Computed values

According to r2SCAN, a Cu-for-Ni substitution in ScNi2 [Fd-3m] (substitution level 1/16) has a substitutional energy of 0.39 eV.
According to r²SCAN+D3(BJ), I substituting for Se in beta-GaSe [P63/mmc] (under +2.4% of biaxial strain in the (0001) plane, 1 in 16) has a calculated widest band gap in the vicinity of the Fermi level of 0.756 eV and a calculated electronic gap between occupied and empty levels of 0.000 eV. Experimentally, undoped GaSe (P63/mmc) has a band gap of 2.0 eV.
At the PBEsol level, a Sb-for-S substitution (3-fold site) in a sheet of Bi2S3 (bismuth sulfide) (substitution level 1/18) shows a total magnetization of the cell of 1 μB and a largest on-site spin moment of 0.289 μB.
According to HSE06@PBE, the (100) surface of Ga6P3Sb2As [C2] (18.4 Å film) has a calculated smallest valence-to-conduction band gap at the same k-point of 1.311 eV.
At the MACE-MPA-0+D3(BJ) (machine-learned potential) level, MnReS4 [P-1] (remark: without LO-TO splitting) shows a highest-frequency Γ mode without LO–TO splitting of 373 cm-1.
According to r²SCAN0, a Cl-for-S substitution (next to 3 Mo) in WMoS2Se2 [P3m1] ((0001)-oriented, in-plane biaxial strain of -1.5%, 1 of 8 sites doped) has a calculated widest band gap in the vicinity of the Fermi level of 0.599 eV, a calculated electronic gap between occupied and empty levels of 0.000 eV, a total magnetization of the cell of 1 μB and a largest on-site spin moment of 0.373 μB. In experiments on WMoS2Se2 (alloy, P63/mmc), the optical gap is 1.74 eV (nanostructure, UV-Vis absorbance).
According to PBEsol+D3(BJ), InS (indium monosulfide) [Pnnm] has a calculated widest band gap in the vicinity of the Fermi level of 1.339 eV and a calculated electronic gap between occupied and empty levels of 1.339 eV. Experiment gives it a band gap of 2.07 eV (orthorhombic, 4.2 K).
At the PBE+U level, a (100)-oriented film of MnCoF4 (~10 Å thick ({110} of the parent tetragonal lattice), outermost F replaced by H) shows an EA of 3.55 eV.